DFT results

Nb3Cr3N in Fd-3m
functional: DFT (r2SCAN)
bulk modulus: 214 GPa

lithium dichromate in #15
functional: DFT (r2SCAN)
bulk modulus: 36 GPa

Cs2LiLa(BO3)2 in #57
functional: DFT (r2SCAN)
bulk modulus: 55 GPa

ordered Mg0.5Zn0.5Ag in #225
functional: r2SCAN+rVV10
bulk modulus: 93 GPa

intermetallic La3Co2Sn7 in #65
functional: DFT (r2SCAN)
bulk modulus: 71 GPa

intermetallic LiTiPd6 in #225
functional: DFT (r2SCAN)
bulk modulus: 164 GPa

ordered Ga0.75Al0.25P in #121
functional: DFT (r2SCAN)
bulk modulus: 88 GPa

yttrium thorium nitride (Y4ThN5) in #139
functional: DFT (r2SCAN)
bulk modulus: 172 GPa

MnFeGa in Pnma
functional: DFT (r2SCAN)
bulk modulus: 126 GPa

Gd2CCl in P63/mmc
functional: DFT (r2SCAN)
bulk modulus: 74 GPa

Y2C2Te in #15
functional: DFT (r2SCAN)
bulk modulus: 78 GPa

bismuth tungsten oxide (Bi17W3O33) in #1
functional: r2SCAN+U
bulk modulus: 47 GPa

strontium germanate in #14
functional: DFT (r2SCAN)
bulk modulus: 74 GPa
measured: SrGeO3 (Pm-3m): bulk modulus 194 GPa (powder X-ray diffraction in a diamond anvil cell)

Tl3P11 in Cm
functional: DFT (r2SCAN)
bulk modulus: 20 GPa

OsSbS in #14
functional: r2SCAN+rVV10
bulk modulus: 165 GPa

intermetallic Ni2GaAl2 in #164
functional: DFT (PBEsol)
bulk modulus: 145 GPa